Calculated properties

TiSn<sub>2</sub>O<sub>4</sub> in #135, +1.5% isotropic strain within the (001) plane by DFT-r2SCAN → a-axis length 8.669 Å, unit-cell edge length c 5.901 Å, ρ 5.231 g/cm3, average distance from each atom to its closest neighbor 2.019 Å, shortest center-to-vertex distance in the O coordination polyhedron 1.983 Å, distance from oxygen to the furthest atom in its first coordination sphere 2.229 Å [expt.: unstrained TiSn2O4 (P42/mbc): a = 8.492, c = 5.923 Å (X-ray diffraction)]
SrCu4Sn2 in I4/mcm, +2.4% biaxial strain in the (001) plane by DFT-r2SCAN → a-axis length 8.379 Å, unit-cell edge length c 7.659 Å, ρ 7.154 g/cm3, average distance from each atom to its closest neighbor 2.630 Å, shortest center-to-vertex distance in the Sn coordination polyhedron 2.628 Å, distance from tin to the furthest atom in its first coordination sphere 2.775 Å [expt.: unstrained SrCu4Sn2 (I4/mcm): a = 8.176, c = 7.799 Å (single crystal, diffraction)]
NbPO<sub>5</sub> (niobyl phosphate) in #129 by DFT-HSE06 → a-axis length 6.412 Å, unit-cell edge length c 4.130 Å, ρ 3.988 g/cm3, average distance from each atom to its closest neighbor 1.584 Å
NiIr<sub>3</sub>Fe<sub>4</sub> in #139 by DFT-PBEsol (remark: not the ground state) → a-axis length 3.679 Å, unit-cell edge length c 14.35 Å, ρ 14.69 g/cm3, average distance from each atom to its closest neighbor 2.557 Å
In2GaP2As in Immm, at 10 GPa by DFT-r2SCAN → a-axis length 3.668 Å, b 5.268 Å, unit-cell edge length c 11.35 Å, ρ 6.606 g/cm3, average distance from each atom to its closest neighbor 2.584 Å, shortest center-to-vertex distance in the In coordination polyhedron 2.649 Å
NiRu<sub>9</sub> in #187, -2.4% isotropic strain within the (0001) plane by DFT-r2SCAN → a-axis length 2.635 Å, unit-cell edge length c 21.38 Å, ρ 12.51 g/cm3, average distance from each atom to its closest neighbor 2.610 Å, shortest center-to-vertex distance in the Ni coordination polyhedron 2.567 Å, distance from nickel to the furthest atom in its first coordination sphere 2.635 Å
HfCl<sub>4</sub> (hafnium(IV) chloride) in #13, +1% isotropic strain within the (001) plane by rev-vdW-DF2 → a-axis length 6.350 Å, b 7.426 Å, unit-cell edge length c 6.165 Å, ρ 3.877 g/cm3, average distance from each atom to its closest neighbor 2.381 Å, shortest center-to-vertex distance in the Cl coordination polyhedron 2.313 Å [expt.: HfCl4 (P2/c): a = 6.327, b = 7.377, c = 6.2 Å (diffraction, on the paper's own axes); unstrained HfCl4 (P2/c): density 3.9 g/cm³]
CrCoS<sub>2</sub>Br<sub>2</sub>, two-dimensional crystal, uniaxial strain ε<sub>xx</sub> = -2%, x ∥ shortest lattice vector by DFT-PBEsol → a-axis length 3.340 Å, b 9.023 Å, average distance from each atom to its closest neighbor 2.306 Å, geometric thickness (center to center of the outermost atoms) 5.804 Å, shortest center-to-vertex distance in the S coordination polyhedron 2.199 Å, distance from sulfur to the furthest atom in its first coordination sphere 2.396 Å
Ga<sub>4</sub>MgSr in #187 by DFT-r2SCAN → a-axis length 4.388 Å, unit-cell edge length c 7.611 Å, ρ 5.114 g/cm3, average distance from each atom to its closest neighbor 2.734 Å
Ga<sub>2</sub>Fe<sub>6</sub>N in #123, +2.4% isotropic strain within the (001) plane by DFT-PBEsol → a-axis length 3.792 Å, unit-cell edge length c 6.792 Å, ρ 8.305 g/cm3, average distance from each atom to its closest neighbor 2.146 Å, shortest center-to-vertex distance in the Ga coordination polyhedron 2.529 Å, distance from gallium to the furthest atom in its first coordination sphere 2.685 Å
InSb<sub>2</sub>Se<sub>4</sub> in #12, ordered, space group C2/m, 40% unlike pairs by rev-vdW-DF2 → a-axis length 7.114 Å, b 4.122 Å, unit-cell edge length c 12.85 Å, ρ 6.051 g/cm3, average distance from each atom to its closest neighbor 2.865 Å
Al<sub>4</sub>CuCoTi<sub>2</sub> in #166 by DFT-r2SCAN → a-axis length 4.333 Å, unit-cell edge length c 20.72 Å, ρ 4.822 g/cm3, average distance from each atom to its closest neighbor 2.515 Å, shortest center-to-vertex distance in the Cu coordination polyhedron 2.717 Å, distance from copper to the furthest atom in its first coordination sphere 2.911 Å
Zr4Pd3Au in Pm by DFT-r2SCAN → a-axis length 5.515 Å, b 4.410 Å, unit-cell edge length c 6.361 Å, ρ 9.457 g/cm3, average distance from each atom to its closest neighbor 2.806 Å, conventional unit-cell parameter β 90.02 °
Se<sub>2</sub>S in #1 by HSE06+D3 → a-axis length 5.844 Å, b 5.883 Å, unit-cell edge length c 5.909 Å, ρ 3.221 g/cm3, average distance from each atom to its closest neighbor 2.207 Å, shortest center-to-vertex distance in the S coordination polyhedron 2.181 Å
Ag<sub>4</sub>Pd<sub>2</sub>Ti in #12, pressurized to 5 GPa by DFT-r2SCAN → a-axis length 9.371 Å, b 3.729 Å, unit-cell edge length c 6.354 Å, ρ 10.42 g/cm3, average distance from each atom to its closest neighbor 2.696 Å, shortest center-to-vertex distance in the Ti coordination polyhedron 2.646 Å
Zr<sub>3</sub>HfSTe<sub>7</sub> in #156 by r2SCAN+D3(BJ) → a-axis length 3.937 Å, unit-cell edge length c 26.60 Å, ρ 6.405 g/cm3, average distance from each atom to its closest neighbor 2.840 Å, shortest center-to-vertex distance in the S coordination polyhedron 2.581 Å, distance from sulfur to the furthest atom in its first coordination sphere 2.581 Å
parkerite-type Bi<sub>2</sub>Pd<sub>3</sub>Se<sub>2</sub>, uniaxially strained by -0.75% along [001] by DFT-r2SCAN → a-axis length 11.89 Å, b 8.548 Å, unit-cell edge length c 8.420 Å, ρ 9.520 g/cm3, average distance from each atom to its closest neighbor 2.571 Å, shortest center-to-vertex distance in the Bi coordination polyhedron 2.782 Å [expt.: Bi2Pd3Se2 (monoclinic parkerite-type, C2/m): a = 11.74, b = 8.434, c = 8.416 Å (single crystal, 296 K, single-crystal XRD, on the paper's own axes)]
SrAg4Zn in P-6m2 by DFT-r2SCAN → a-axis length 5.764 Å, unit-cell edge length c 4.397 Å, ρ 7.671 g/cm3, average distance from each atom to its closest neighbor 2.843 Å, shortest center-to-vertex distance in the Zn coordination polyhedron 2.739 Å, distance from zinc to the furthest atom in its first coordination sphere 2.739 Å
Ge<sub>3</sub>Si<sub>6</sub>C in #160, +2% isotropic strain within the (0001) plane by DFT-r2SCAN → a-axis length 3.836 Å, unit-cell edge length c 45.90 Å, ρ 3.393 g/cm3, average distance from each atom to its closest neighbor 2.259 Å, shortest center-to-vertex distance in the Si coordination polyhedron 1.908 Å, distance from silicon to the furthest atom in its first coordination sphere 2.394 Å
Sc<sub>2</sub>CI<sub>2</sub> in #164 by HSE06+D3 → a-axis length 3.632 Å, unit-cell edge length c 10.20 Å, ρ 5.069 g/cm3, average distance from each atom to its closest neighbor 2.613 Å, minimum pair distance r<sub>min</sub> around Sc sites 2.405 Å
C4Se6 in P21/c by rVV10 → a-axis length 6.475 Å, b 6.587 Å, unit-cell edge length c 10.78 Å, ρ 3.889 g/cm3, average distance from each atom to its closest neighbor 1.765 Å, conventional unit-cell parameter β 104.2 °
CuSb in #11, pressurized to 8 GPa by DFT-r2SCAN → a-axis length 3.754 Å, b 3.837 Å, unit-cell edge length c 5.167 Å, ρ 8.864 g/cm3, average distance from each atom to its closest neighbor 2.578 Å, shortest center-to-vertex distance in the Sb coordination polyhedron 2.664 Å
FePtCu in Imm2, spins parallel by DFT-PBEsol → a-axis length 2.677 Å, b 3.658 Å, unit-cell edge length c 7.826 Å, ρ 13.63 g/cm3, average distance from each atom to its closest neighbor 2.593 Å
W2Co3Ag3 in Amm2, at 2.5 GPa by DFT-r2SCAN → a-axis length 4.315 Å, b 5.334 Å, unit-cell edge length c 9.886 Å, ρ 12.67 g/cm3, average distance from each atom to its closest neighbor 2.465 Å, shortest center-to-vertex distance in the Co coordination polyhedron 2.287 Å